Computed values

Q: What does PBEsol give for CoNiO2 in R-3m (-2.4% biaxial strain in the (0001) plane)?
A: The cell volume per atom is 9 Å³/atom.

Task: estimate the PBE+U result for BaCa2V2O7 in Cmcm, No. 63.
Answer: formation energy -3.0 eV per atom

Task: estimate the MACE-MPA-0 (machine-learned potential) result for AuAg3In2 in P-6m2, No. 187.
Answer: cell volume per atom 20 Å³/atom

Task: estimate the PET-OMAD-S+D3(BJ) (machine-learned potential) result for beta-GaS (+4.5% biaxial (0001) strain at constant perpendicular cell length).
Answer: lowest optical phonon frequency at Γ (imaginary shown as negative) 22.82 1/cm

Task: estimate the HSE06 result for LaLuSc2O6 in P-3m1, No. 164 (+0.5% (0001) biaxial strain).
Answer: calculated bandgap 4.8 eV

Q: What does PBE give for a 2D slab of BiSbSeTe2 (in-plane uniaxial ε = +3.2%, ⊥ shortest lattice translation)?
A: The direction-averaged hole mass mh (harmonic mean) is 0.515 m_e, the E(ε) − E(0) is 5.786 meV/atom and the uniaxial stress (tension positive) is 1.822 N/m.

Task: estimate the PBEsol result for Li2SnN2 in P-3m1, No. 164 (+2.25% shear, axes [0001] and [1-100]).
Answer: average nearest-neighbor distance 2.083 Å, minimum distance from Sn to its nearest neighbors 2.241 Å and longest Sn–neighbour distance in the first coordination sphere 2.265 Å

Task: estimate the r2SCAN result for BaPb3Al2Ta2O12 in I4mm, No. 107.
Answer: cell volume per atom 12 Å³/atom

Task: estimate the PBE result for Ta2NbN3 in P-62m (-1% biaxial strain in the (0001) plane).
Answer: cell volume per atom 11 Å³/atom

Q: What does WC give for rutile FeF2 in P42/mnm?
A: The cell volume per atom is 12 Å³/atom.
As measured, it has a volume of 12.16 Å³/atom (diffraction).

Q: What does PBE give for CaCuH3 in Pm-3m, No. 221 (remark: without LO-TO splitting)?
A: The maximum zone-center phonon frequency (no LO-TO splitting) is 1156 1/cm.

Task: estimate the r2SCAN+D3(BJ) result for Pt2Se3Te in P-3m1, No. 164 (-1% (0001) biaxial strain).
Answer: D(E) averaged from about 0.4 eV below to about 0.4 eV above EF 0.276 states/eV per atom, E(ε) − E(0) 2.021 meV/atom and average in-plane stress (σxx + σyy)/2 (tensile > 0) -1.587 GPa

Task: estimate the PW91 result for tetragonal ZrOS in P4/nmm.
Answer: direction-averaged hole mass mh (harmonic mean) 0.471 m_e

Q: What does PBE give for SrPdCoBi2 in P21/m?
A: The magnetization M is 0.3 μ_B/atom.

Q: What does r2SCAN give for AgCu2Co2 in R3m, No. 160?
A: The calculated bandgap is 0.0 eV.

Q: What does MACE-MPA-0 (machine-learned potential) give for SnPbGe2 in Pmm2 (+1.5% shear strain between [010] and [100])?
A: The E(ε) − E(0) is 0.165 meV/atom and the shear stress is 0.116 GPa.